Computed values

We ran PET-OMat-S (machine-learned potential) on Ni2Cu13 [P-1] and found that its mean atomic volume is 11.6 Å3/atom.
When MgAgCl3 [R-3] is calculated with HSE06 hybrid DFT, the mean atomic volume is 22.8 Å3/atom.
We ran r2SCAN meta-GGA on Y4Ni8AlGaGe6 [I-42m] and found that its mean atomic volume is 15.7 Å3/atom.
We ran DFT (PBEsol) on Sc2TeSe [P63/mmc] and found that its mean atomic volume is 21.7 Å3/atom.
We ran r2SCAN meta-GGA on Cd4HgS4Se [Cm] and found that its mean atomic volume is 26.2 Å3/atom.
When Hf4AuZnC2 [P-6m2] is calculated with DFT (PBEsol), the mean atomic volume is 16.0 Å3/atom.
We ran optB88-vdW on RhPoBr [C2/m] and found that its mean atomic volume is 27.4 Å3/atom.
When Zr3CP [Cmcm] is calculated with PET-MAD-S 1.6 (machine-learned potential), the mean atomic volume is 16.6 Å3/atom.
We ran EAM (force field) on Ag4Al7 [C2/m] and found that its mean atomic volume is 16.7 Å3/atom.
When Sn3SiGe2N8 [Cm] is calculated with SevenNet-l3i5+D3(BJ) (machine-learned potential), the mean atomic volume is 11.5 Å3/atom.
We ran PET-OMat-S (machine-learned potential) on L12 Pu3Ga (remark: not the ground state) and found that its mean atomic volume is 22.5 Å3/atom.
When Sc3Sn [Pm-3m] is calculated with DFT (PBEsol), the mean atomic volume is 21.9 Å3/atom.
When HfAu4Hg [C2/m] is calculated with MACE-MPA-0 (machine-learned potential) (remark: doubtful: it relaxed to a cell whose proportions differ from the given one's by over 8%), the mean atomic volume is 19.5 Å3/atom.
We ran PET-MAD-S 1.6 (machine-learned potential) on BaMg2AuSi [Fmm2] and found that its mean atomic volume is 24.4 Å3/atom.
When Ba2Pt2In [C2/c] is calculated with PET-MAD-S 1.6 (machine-learned potential), the mean atomic volume is 27.6 Å3/atom.
When Hf2ZrS2Se4 [C2/m] is calculated with HSE06+D3, the mean atomic volume is 24.8 Å3/atom.
We ran DFT (PBEsol) on BaSrSb2H2 [P1] and found that its mean atomic volume is 26.1 Å3/atom.
When ZrTeS2 [Pm] is calculated with rev-vdW-DF2, the mean atomic volume is 23.4 Å3/atom.
When Nb2Pt2Ag3Pd5 [Cm] is calculated with DFT (PBEsol), the mean atomic volume is 15.4 Å3/atom.
We ran PET-OMat-S (machine-learned potential) on Hf3Mn2Ag [P4/mmm] and found that its mean atomic volume is 17.2 Å3/atom.
When imiterite (Ag2HgS2) is calculated with DFT (PBEsol), the mean atomic volume is 19.7 Å3/atom. Experiment gives it a volume of 20.34 Å³/atom (diffraction).
We ran r2SCAN meta-GGA on CaPdZnGa [R3m] and found that its mean atomic volume is 20.7 Å3/atom.
We ran DFT (PBEsol) on BaMg2PtAg [Fmm2] and found that its mean atomic volume is 23.8 Å3/atom.
When GaSi3C3N [Pm] is calculated with HSE06 hybrid DFT, the mean atomic volume is 10.5 Å3/atom.
When TaNbRu6 [P4/mmm] is calculated with GAM, the mean atomic volume is 14.7 Å3/atom.
When YZr3C2S2 [P3m1] is calculated with r2SCAN meta-GGA, the mean atomic volume is 16.3 Å3/atom.
We ran DFT (PBEsol) on Pd4Au [Immm] and found that its mean atomic volume is 15.0 Å3/atom.
When LaCoAl [Pbcm] is calculated with r2SCAN+rVV10, the mean atomic volume is 19.5 Å3/atom.
When Sr3CaN2H2 [R-3m] is calculated with r2SCAN meta-GGA, the mean atomic volume is 18.9 Å3/atom.
When Ti2RuCoSi2 [Pmn21] is calculated with r2SCAN meta-GGA, the mean atomic volume is 13.7 Å3/atom.
We ran PET-OMat-S (machine-learned potential) on Y7Pd2S2 [Imm2] and found that its mean atomic volume is 24.6 Å3/atom.
When TiNbAl3Pt3 [Pmm2] is calculated with r2SCAN meta-GGA, the mean atomic volume is 15.5 Å3/atom.